Sr$_{3}$NiN$_{2}$O (P4/mmm, No. 123), (001) plane strained biaxially by -0.75% | GGA-PBEsol (remark: doubtful: the gap is so narrow that the bands may be inverted) | hole mass (harmonic mean over directions): 0.815 m_e
LaY2In3Se6 (C2/c) | GGA-PBEsol | hole mass (harmonic mean over directions): 0.214 m_e | energy relative to the C2/m order with 67% unlike pairs: 0.116 meV/atom
YAgSe$_{2}$ (C2/m, No. 12) | SCAN+rVV10 | hole mass (harmonic mean over directions): 0.388 m_e
SrCa$_{2}$In$_{4}$O$_{9}$ (R32, No. 155) | GGA-PBEsol (remark: doubtful) | hole mass (harmonic mean over directions): 1.937 m_e
As$_{4}$SO$_{7}$ (P-1, No. 2), pressure: 4.5 GPa | rev-vdW-DF2 | hole mass (harmonic mean over directions): 1.021 m_e
SbGaO2S (P4mm) | r²SCAN | hole mass (harmonic mean over directions): 0.619 m_e
Sc$_{4}$AlSiNO$_{8}$ (P2$_{1}$/c, No. 14) | r²SCAN | hole mass (harmonic mean over directions): 3.709 m_e | shear modulus (Hill average): 73.19 GPa | Young's modulus (Hill average): 191.2 GPa | Poisson's ratio (Hill average): 0.306 | longitudinal speed of sound in a polycrystal: 8.490 km/s
InSe (C2/m, No. 12), (100) plane strained biaxially by -1% | r2SCAN+D3(BJ) (remark: doubtful: it relaxed to a cell whose proportions differ from the given one's by over 8%) | hole mass (harmonic mean over directions): 0.306 m_e | energy relative to the unstrained cell: 0.963 meV/atom | mean in-plane stress, positive in tension: -0.579 GPa [measured: unstrained InSe (gamma-rhombohedral, R3m): hole mass = 0.17 m_e (along c, quoted measured value from earlier work)]
Si2GeC3 (Cm) | GFN1-xTB (tight binding) | hole mass (harmonic mean over directions): 1.044 m_e
Ir$_{4}$As$_{4}$TeS$_{3}$ (R3, No. 146) | MS-B86bl | hole mass (harmonic mean over directions): 0.544 m_e | median energy of the optical transitions: 3.997 eV
S$_{2}$As$_{2}$O$_{9}$ (P2$_{1}$/c, No. 14) | r2SCAN+D3(BJ)+SOC | hole mass (harmonic mean over directions): 2.483 m_e
T-YNbO$_{4}$, (001)-plane biaxial strain: +2%, cell clamped out of plane | GGA-PBEsol (remark: doubtful) | hole mass (harmonic mean over directions): 2.077 m_e
C$_{6}$H$_{4}$FNO$_{2}$ (P-1, No. 2), pressure: 1.5 GPa | rVV10 | hole mass (harmonic mean over directions): 3.503 m_e
BaOCl (C2/m, No. 12) | r²SCAN (remark: doubtful) | hole mass (harmonic mean over directions): 6.418 m_e
alpha-cristobalite GeO2 (P41212) | MVS | hole mass (harmonic mean over directions): 2.697 m_e
RbMg$_{4}$Sb$_{3}$ (P4/mmm, No. 123), uniaxially strained by +1% along [001] | mTASK | hole mass (harmonic mean over directions): 0.593 m_e
ZnGaF$_{5}$ (Immm, No. 71), uniaxially strained by +3% along [100] | PBEsol+D3(BJ) (remark: doubtful) | hole mass (harmonic mean over directions): 3.073 m_e
AsCl5 (P63/mmc), on the lattice of SbCl5 | MS0 (remark: doubtful) | hole mass (harmonic mean over directions): 5.671 m_e
Zn$_{2}$AlBiO$_{6}$ (R3, No. 146) | r²SCAN (remark: doubtful) | hole mass (harmonic mean over directions): 2.339 m_e
Rb$_{2}$TeCl$_{4}$Br$_{2}$ (I4/mmm, No. 139), uniaxial ε_[110] = +1.6%, ε$_{⊥}$ = 0 | GLLB-SC | hole mass (harmonic mean over directions): 1.582 m_e
triclinic Ag$_{2}$Mo$_{2}$O$_{7}$ | HSE (remark: doubtful) | hole mass (harmonic mean over directions): 2.522 m_e
C48H20I4 (P-1) | rVV10 (remark: doubtful) | hole mass (harmonic mean over directions): 4.027 m_e
Ba$_{2}$CdSeO$_{6}$ (Fm-3m, No. 225) | HSEsol (remark: doubtful) | hole mass (harmonic mean over directions): 1.480 m_e
wurtzite CdS, uniaxially strained by -0.5% along [1-100] | r²SCAN | hole mass (harmonic mean over directions): 0.420 m_e | energy relative to the unstrained cell: 0.130 meV/atom | uniaxial stress, positive in tension: -0.237 GPa [measured: unstrained CdS (P63mc): hole mass = 0.8 m_e (density-of-states)]